DFT results

Compound; Space group; Case; Method; Remark; Result; measured
Ga6Al2Se5S3; P3m1; under an applied pressure of 1 GPa; HSE06+D3; -; "cell length a 3.666 Å; cell parameter along the c axis 31.58 Å; D_calc 4.352 g/cm^3; average nearest-neighbor distance 2.395 Å; minimum first-shell distance around Al 2.328 Å; d_max from Al to its first coordination shell 2.494 Å"; -
YCuSTe; P21/c; +2.25% shear strain between [010] and [100]; HSE; -; "theoretical direct gap Eg,dir 1.176 eV; hole eff. mass (directional harmonic avg.) 0.436 m_0; elastic strain energy 1.219 meV atom⁻¹; shearing stress 0.799 GPa"; -
Ba2GaTe4; P21/m; -; r²SCAN; -; mean atomic volume 37 Å3/atom; -
CsPbCl3; Pm-3m; in the unit cell of CsPbBr3; r²SCAN; -; "average nearest-neighbor distance 3.218 Å; mean bond length between the Cl site and its 2 nearest neighbours 2.972 Å"; -
PbCdS2; P3m1; on the lattice of PbCdSe2; HSE06@PBE; doubtful: a control may not isolate what it is meant to, or may not be quite as described; theoretical direct gap Eg,dir 2.372 eV; -
Na2ZnSnSe4; I-42m; -; evGW0@r2SCAN; -; theoretical direct gap Eg,dir 3.230 eV; -
Co2PtNi; Pmma; under an applied pressure of 8 GPa; r²SCAN; -; magnetic moment per atom 1.2 μB/atom; -
ZrTe5; Cmcm; uniaxial strain ε = +0.75% along [001]; revPBE0; -; theoretical direct gap Eg,dir 0.528 eV; unstrained ZrTe5 (orthorhombic Cmcm): band gap 0.01 eV (single crystal, 2 K, magneto-optical transmission)